tetragonal Hf3Zr3RuN7 [I4mm, tetragonal] was studied in PET-OMAD-S (machine-learned potential), where its lowest Γ-point phonon frequency excluding acoustic modes (imaginary reported as negative) equals 63.27 cm-1.
GeBr4 [P-43m] (+4.5% biaxial strain in the (001) plane) was studied in r2SCAN+D3(BJ), where its ρ equals 3.377 g/cm3, its mean nearest-neighbor separation equals 2.282 Å, its minimum distance from Ge to its nearest neighbors equals 2.282 Å, its maximum distance from Ge to its first-shell neighbors equals 2.282 Å and its (001) out-of-plane strain equals -1.047 %.
Within GGA-PBE, tetragonal BaSrTi2O6 [P4/mmm, tetragonal] (ε_[100] = +2.4%, uniaxial) is found to have a calculated bandgap energy of 1.74 eV. Experiment gives Ba0.5Sr0.5TiO3 (alloy, Pm-3m) an optical gap of 3.96 eV (film).
Within r²SCAN, wurtzite InN [P63mc] is found to have a C44 of 50.94 GPa, a Poisson's ratio (Voigt–Reuss–Hill average) of 0.320, an empirical Vickers hardness estimate of 8.587 GPa, a polycrystalline longitudinal sound velocity of 5.604 km/s, a polycrystalline transverse sound velocity of 2.884 km/s and a Debye temperature from elastic wave velocities of 384.4 K. As measured, it has a Vickers hardness of 11.2 GPa and a Debye temperature of 660 K (298 K). As measured, InN (P63mc) has a C44 of 55 GPa (film, grazing-incidence inelastic x-ray scattering).
Within GGA-PBE, orthorhombic InSbS4 [Cmmm, orthorhombic] is found to have an average volume per atom of 25.4 Å³ per atom.
tetragonal ordered Ga0.5Al0.5Bi [P-4m2, tetragonal] (shear strain of +3% between the [100] and [001] directions) was studied in SevenNet-0 (machine-learned potential) (remark: without LO-TO splitting), where its highest Γ-point phonon frequency equals 256 cm-1.
orthorhombic TaMoPt2 [Pmm2, orthorhombic] (at the lattice parameters of WMoPt2) was studied in r²SCAN, where its calculated bandgap energy equals 0.00 eV.
tetragonal BaCaSn2O6 [P4mm, tetragonal] was studied in rigid-ion Morse (force field) (remark: without LO-TO splitting), where its highest Γ-point phonon frequency equals 798 cm-1.